α-SnWO4, (100) biaxial strain, ε = +1.5% / r²SCAN (remark: without LO-TO splitting) / highest phonon wavenumber at q = 0 (without LO–TO splitting): 972 1/cm [lab value: unstrained SnWO4 (Pnna): highest zone-centre phonon 778 cm⁻¹ (powder, micro-Raman spectroscopy)]
AgTaO3 (space group R-3) / LDA (remark: doubtful: it includes the strain energy of another functional's geometry) / ΔHf: -2.2 eV atom⁻¹